crystal, space group, case, observed, theory, result
rhombohedral hafnium titanium selenide (Hf2TiSe6), "R-3, rhombohedral", -, -, r²SCAN+D3(BJ), lattice parameter a 6.387 Å; c-axis length 18.44 Å; theoretical density 6.721 g/cc; mean nearest-neighbor separation 2.595 Å; shortest Ti nearest-neighbour distance 2.578 Å; maximum first-shell Ti–neighbour separation r_max 2.578 Å
trigonal CaMg2Bi2 intermetallic, "P-3m1, trigonal", pressure: 0.5 GPa, "CaMg2Bi2 (Al2CaSi2 type, P-3m1) at ambient pressure: density 5.8 g/cm³ (direct density measurement); CaMg2Bi2 (P-3m1) at ambient pressure: a = 4.73, c = 7.68 Å (diffraction)", r2SCAN meta-GGA, lattice parameter a 4.729 Å; c-axis length 7.668 Å; theoretical density 5.666 g/cc; mean nearest-neighbor separation 2.985 Å; shortest Ca nearest-neighbour distance 3.302 Å; maximum first-shell Ca–neighbour separation r_max 3.302 Å
orthorhombic ZrIrCu intermetallic, "Cmcm, orthorhombic", pressure: 15 GPa, -, r2SCAN meta-GGA, lattice parameter a 4.104 Å; b 8.945 Å; c-axis length 4.989 Å; theoretical density 12.58 g/cc; mean nearest-neighbor separation 2.573 Å; shortest Zr nearest-neighbour distance 2.667 Å
rhombohedral Ga7N2P4As, "R3m, rhombohedral", -, -, r2SCAN meta-GGA, lattice parameter a 3.703 Å; c-axis length 63.57 Å; theoretical density 4.718 g/cc; mean nearest-neighbor separation 2.195 Å
orthorhombic strontium oxide (SrO2), "Immm, orthorhombic", pressure: 2.5 GPa, SrO2 (I4/mmm) at ambient pressure: density 4.78 g/cm³, HSE06 hybrid DFT, lattice parameter a 4.179 Å; b 4.386 Å; c-axis length 4.869 Å; theoretical density 4.451 g/cc; mean nearest-neighbor separation 1.832 Å; shortest Sr nearest-neighbour distance 2.544 Å
tetragonal Li2RaGeSe4, "I-42m, tetragonal", (001) plane strained biaxially by +0.8%, -, HSE06 hybrid DFT, lattice parameter a 7.093 Å; c-axis length 8.592 Å; theoretical density 4.828 g/cc; mean nearest-neighbor separation 2.573 Å; shortest Ra nearest-neighbour distance 3.389 Å; maximum first-shell Ra–neighbour separation r_max 3.493 Å
orthorhombic hafnium zirconium oxide (HfZrO4), "Cmmm, orthorhombic", pressure: 12 GPa, -, r2SCAN meta-GGA, lattice parameter a 6.711 Å; b 6.723 Å; c-axis length 3.201 Å; theoretical density 7.673 g/cc; mean nearest-neighbor separation 2.048 Å; shortest Hf nearest-neighbour distance 2.035 Å
tetragonal VIr2Zn intermetallic, "P4/mmm, tetragonal", pressure: 8 GPa, -, r2SCAN meta-GGA, lattice parameter a 2.802 Å; c-axis length 6.757 Å; theoretical density 15.67 g/cc; mean nearest-neighbor separation 2.590 Å; shortest Zn nearest-neighbour distance 2.632 Å; maximum first-shell Zn–neighbour separation r_max 2.802 Å